Computed values

PtFeCoNi (space group Pmm2)
functional: MACE-MPA-0 (machine-learned potential)
G_Hill: 77.97 GPa
E_VRH: 206.2 GPa
Poisson's ratio νH in the Hill approximation: 0.323
polycrystalline longitudinal sound velocity: 4.955 km s⁻¹
polycrystalline shear wave velocity: 2.536 km s⁻¹
Debye temperature derived from elastic moduli: 363.3 K

Cu2S (space group I41/amd)
functional: DFT-LDA
density of electronic states g(E) within roughly 0.2 eV on either side of the Fermi level: 0.047 states/eV per atom

Co2NiSi6 (space group P-3m1), -3.6% biaxial strain in the (0001) plane
functional: GGA-PBE
density of electronic states g(E) within roughly 0.2 eV on either side of the Fermi level: 0.243 states/eV per atom
strain energy per atom: 32.06 meV per atom
average in-plane stress (σxx + σyy)/2 (tensile > 0): -10.06 GPa

InGa3AlSb5 (space group Imm2), +1.2% biaxial strain in the (001) plane
functional: PBE+D4
remark: doubtful
strain energy per atom: 1.857 meV per atom

InGaN2 (space group R3m), -1% uniaxial strain along [0001]
functional: HSE06@PBE
computed bandgap energy: 1.23 eV
experimental value: In0.5Ga0.5N (alloy, wurtzite, P63mc): band gap = 1.75 eV (film, 295 K, optical absorption)

Bi2InSbTe6, 2D slab, +1% biaxial strain in its plane
functional: HSE03
remark: doubtful
valence band maximum below the vacuum level: 5.55 eV

Si7C4Ge3 (space group R3m)
functional: rev-vdW-DF2
lattice constant a: 3.049 angstrom
c-axis length: 75.01 angstrom
D_calc: 3.816 g/cc
mean nearest-neighbour distance: 2.081 angstrom
min. C–1NN distance: 1.864 angstrom
maximum distance from C to its first-shell neighbors: 1.923 angstrom

MgZn2O3 (space group Cm), +1.2% biaxial strain in the (100) plane
functional: GGA-PBEsol
volume: 12.0 Å³ per atom

NbMoN2 (space group P-6), on the lattice of HfMoN2
functional: PW91
density of electronic states g(E) within roughly 0.4 eV on either side of the Fermi level: 0.590 states/eV per atom

Cd3SeTe2 (space group C2)
functional: GGA-PBEsol
lattice constant a: 7.543 angstrom
lattice constant b: 4.496 angstrom
c-axis length: 10.07 angstrom
D_calc: 6.529 g/cc
mean nearest-neighbour distance: 2.749 angstrom
conventional unit cell angle β: 90.01 degrees

Fe7Co6Ni (space group P2/m)
functional: r²SCAN
density of electronic states g(E) within roughly 0.4 eV on either side of the Fermi level: 0.525 states/eV per atom
degree of spin polarisation around EF: -49.88 %
max. atomic spin moment ms: 3.102 μ_B

InGaSb2 (space group P3m1), at 6 GPa
functional: r2SCAN+D3(BJ)
computed bandgap energy: 0.21 eV
experimental value: Ga0.5In0.5Sb (alloy, F-43m) at ambient pressure: band gap = 0.43 eV

HfZrTiN3 (space group P3m1), +1% uniaxial strain along [0001]
functional: DFT-LDA
density of electronic states g(E) within roughly 0.2 eV on either side of the Fermi level: 0.336 states/eV per atom

W2NbMoGe2Si6 (space group Pm), -1% biaxial strain in the (001) plane
functional: GGA-PBE
density of electronic states g(E) within roughly 0.4 eV on either side of the Fermi level: 0.232 states/eV per atom

ZnTe (space group F-43m), +0.8% biaxial strain in the (001) plane
functional: PBE+D3(BJ)
strain energy per atom: 0.707 meV per atom
average in-plane stress (σxx + σyy)/2 (tensile > 0): 0.487 GPa

O3-NaCoO2 (space group R-3m), +3% uniaxial strain along [1-100], other dimensions held
functional: TASK
remark: doubtful: the result may have an error that comes from the set-up or the analysis
directional harmonic mean hole mass ⟨1/mh*⟩⁻¹: 4.952 m0